Computed values

When alpha-molybdenum trichloride is calculated with DFT (LDA), the maximum site-projected spin moment is 0.000 μ_B.
When a Sb-on-S substitution (site 1 of 2) in a sheet of ordered GeS0.5Se0.5 (25% Sb doping) is calculated with DFT-PBEsol, the E_vac − EF is 4.40 eV.
We ran PET-OMat-S (machine-learned potential) on GaPSe4 in I-4 and found that its ΔEf is -0.29 eV atom⁻¹.
We ran DFT-PBEsol on neutral B at an interstitial site in WGeSi in I4mm (supercell of 27 atoms) and found that its D(E) averaged from about 0.4 eV below to about 0.4 eV above EF is 0.232 states/eV per atom.
When SnS2 (tin disulfide) in I-42d is calculated with MACE-MPA-0 (machine-learned potential), the atomic volume is 29.7 Å3/atom.
When NbSiC2 in P63mc is calculated with DFT-PBEsol, the D(E) averaged from about 0.4 eV below to about 0.4 eV above EF is 0.398 states/eV per atom.
We ran DFT-PBE on TaZrCN in P4/mmm and found that its D(E) averaged from about 0.2 eV below to about 0.2 eV above EF is 0.321 states/eV per atom and its average band velocity magnitude at EF is 8.887 10⁵ m/s.
When the (110) surface of Li in Fm-3m (10.7 Å film) is calculated with MEAM (force field), the surface energy σ is 0.43 J m⁻².
When a Zn-on-In substitution (next to 3 As and 1 P) in InGaPAs in P3m1 (1 of 8 replaced) is calculated with PET-OMat-S (machine-learned potential), the substitutional energy is 0.01 eV.
When the (110) facet of Li4NH (lithium nitride hydride) in I4_1/a (6.8 Å thin film) is calculated with RPBE, the surface energy σ is 0.81 J m⁻².
We ran r2SCAN+rVV10+SOC on a nanosheet of SnPtS2Se2 in C2/m (1L) (remark: doubtful: it includes the strain energy of another functional's geometry) and found that its ΔEf is -0.41 eV atom⁻¹.
When a nanosheet of VOCl (vanadium(III) oxychloride) is calculated with DFT-PBE, the computed bandgap is 0.00 eV.
When the (11-20) surface of GeC5 in P3m1 (5.5 Å film) is calculated with HSE03, the conduction band minimum below the vacuum level is 4.94 eV.
We ran DFT-PBE on the (11-20) facet of rhombohedral antimony in R-3m (8.8 Å thin film) and found that its mean NN distance is 2.897 Å, its height difference between the highest and lowest nuclei in the film is 6.354 Å and its minimum interatomic distance is 2.876 Å.
When the (10-10) facet of TaMn2 Laves phase (8.2 Å thin film) is calculated with DFT-r2SCAN (remark: doubtful), the D(E) averaged from about 0.2 eV below to about 0.2 eV above EF is 1.346 states/eV per atom.
We ran PBE+D3(BJ) on CuTeBr in Fddd and found that its electron effective mass is 0.39 m_e.
When the (010) facet of AlBP2 in Cm (8.3 Å thin film) is calculated with DFT-r2SCAN, the electronic DOS g(EF) is 0.356 states/eV per atom.
We ran HSE06@PBE on vacancy-ordered double perovskite cesium hexachlorostannate in Fm-3m and found that its computed Eg^dir is 3.989 eV. When it is measured, the optical gap is 4.39 eV (powder, UV-vis absorption edge).
When the (110) facet of zinc-blende niobium nitride (10.1 Å thin film) is calculated with MACE-MPA-0 (machine-learned potential), the surface energy σ is 0.89 J m⁻².
We ran DFT-r2SCAN on a nanosheet of ReAg2Cl6 in R-3 (2 monolayers) and found that its magnetization M is 0.33 μB/atom.
We ran DFT-r2SCAN on the (001) facet of ordered Ge0.5Si0.5O2 in C2 (12.7 Å thin film) and found that its mean NN distance is 1.638 Å, its height difference between the highest and lowest nuclei in the film is 12.04 Å and its minimum interatomic distance is 1.610 Å.
We ran DFT-PBEsol on the (11-20) facet of AsP in R3m (12.7 Å thin film) and found that its surface energy σ is 0.67 J m⁻².
When a neutral Si vacancy defect in ZnSiO3 (zinc metasilicate) in R32 (40-atom simulation cell, with respect to the elemental phases) is calculated with MACE-MPA-0+D3(BJ) (machine-learned potential), the defect formation enthalpy ΔHf is 10.99 eV.
We ran PBE+D3(BJ) on a Cl-on-Te substitution (site 1 of 4) in NbWSe2Te2 in P3m1 (1 of 12 replaced) (remark: doubtful: the average over energy may be far from the value at the Fermi level itself, and can even change the other way) and found that its D(E) averaged from about 0.4 eV below to about 0.4 eV above EF is 0.486 states/eV per atom.
We ran LAK on a Zr-on-Hf substitution (site 2 of 2) in Hf3Ti3O in Cm (16.7% Zr doping) and found that its D(E) averaged from about 0.4 eV below to about 0.4 eV above EF is 0.683 states/eV per atom.
When a neutral S vacancy in a sheet of InS (36-atom cell) is calculated with DFT-PBE, the computed largest eigenvalue gap in the neighborhood of the Fermi level is 1.095 eV and the computed occupied-unoccupied gap is 1.095 eV.
When the (100) facet of ordered Ge0.4Si0.6 in C2/m (5.7-Å-thick slab passivated with hydrogen) is calculated with HSE06@PBE, the computed bandgap is 2.30 eV.
We ran PET-OMat-S (machine-learned potential) on a neutral Al vacancy defect (site 1 of 6) in TiTa2NbAl12 in Pmmm (32-atom simulation cell, with respect to the elemental phases) and found that its defect formation enthalpy ΔHf is 2.09 eV.
We ran DFT-PBEsol on a Nb-on-Ti substitution in Hf2ZrTiN4 in P2/m (1 of 4 replaced) and found that its D(E) averaged from about 0.4 eV below to about 0.4 eV above EF is 0.373 states/eV per atom.
We ran PET-OMat-S (machine-learned potential) on FeCo2Pt3 in C2/m and found that its bulk modulus K is 143 GPa.
When the (110) facet of Cu (copper) (6.3 Å thin film) is calculated with LDA (VWN) (remark: doubtful), the D(E) averaged from about 0.2 eV below to about 0.2 eV above EF is 0.353 states/eV per atom.
When a N-on-C substitution in Si2CGe in P3m1 (11.1% N doping) is calculated with DFT-PBEsol, the D(E) averaged from about 0.4 eV below to about 0.4 eV above EF is 0.218 states/eV per atom.